[HSE06] CuMgBO3 [P21/m]: computed energy gap = 2.64 eV
[HSE06] CaNH [R3m]: computed energy gap = 3.08 eV
[r²SCAN+U] Li2NiMnO4 [I-4m2]: computed energy gap = 0.00 eV
[HSE06] KGeBrF2 [P21/m]: computed energy gap = 4.55 eV
[r²SCAN+rVV10] NaBaGe3Te [Cmcm]: computed energy gap = 0.00 eV
[HSE06] ZnSnTa2O8 [P2]: computed energy gap = 4.86 eV
[r²SCAN+rVV10] TlBrF4 [P21/c]: computed energy gap = 0.46 eV
[HSE06] NaMnAs [P4/nmm]: computed energy gap = 1.64 eV
[HSE06] orthorhombic perovskite LaScO3: computed energy gap = 5.85 eV [lab value: band gap = 6.0 eV (onset of optical conductivity)]
[r²SCAN+rVV10] LaBiTa2O8 [C2]: computed energy gap = 3.85 eV
[HSE06 with spin-orbit coupling] BeAs2 [I4122]: computed energy gap = 1.50 eV
[HSE06] AlBr3 [Imm2]: computed energy gap = 4.19 eV
[DD-r²SCANH with spin-orbit coupling] BaAgP [P63/mmc]: computed energy gap = 0.81 eV
[r²SCAN] Y3Pd2 [R-3]: computed energy gap = 0.00 eV
[HSE06] AgInTe2 [P-4m2]: computed energy gap = 0.68 eV [lab value: AgInTe2 (I-42d): band gap = 1.04 eV]
[HSE06] GaAlO3 [R-3c]: computed energy gap = 4.79 eV [lab value: GaAlO3 (alloy, R-3c): band gap = 6.45 eV (film, XPS energy-loss onset)]
[TASK] CrTiO5 [P4/n]: computed energy gap = 1.78 eV
[DD-r²SCANH with spin-orbit coupling] RbPH2 [P21/m]: computed energy gap = 4.36 eV
[r²SCAN] SmTaC2 [R-3m] (remark: 4f levels left out): computed energy gap = 0.00 eV
[HSE06] Tl3InCl4 [Im-3m]: computed energy gap = 1.91 eV
[r²SCAN+rVV10] K2Au2S3 [Cmcm]: computed energy gap = 0.39 eV
[HSE06] NaBiS2 [Cccm]: computed energy gap = 1.36 eV [lab value: NaBiS2 (alloy, Fm-3m): band gap = 1.4 eV (nanostructure, optical absorption)]
[G0W0 with spin-orbit coupling] MgZn2TeO6 [R3]: computed energy gap = 4.62 eV
[HSE06] CsTlI4 [I-4]: computed energy gap = 2.44 eV
[HSE06] BaHfV2O8 [C2/m]: computed energy gap = 4.67 eV
[DD-r²SCANH with spin-orbit coupling] Zn3SeS2 [Pmn21]: computed energy gap = 3.10 eV
[r²SCAN+rVV10] CsTaB6O12 [P-31c]: computed energy gap = 5.22 eV
[r²SCAN] LiTeF5 [I4]: computed energy gap = 6.13 eV
[HSE06] Ca3SnO [P63/mmc]: computed energy gap = 0.87 eV
[HSE06] Cs2NaAsO4 [P21/m]: computed energy gap = 5.62 eV
[HSE06] SnH2·NH3·H2O [P21]: computed energy gap = 3.05 eV
[GW (G0W0@r²SCAN)] NaSi2P3 [Cmc21], start: r²SCAN: computed energy gap = 2.28 eV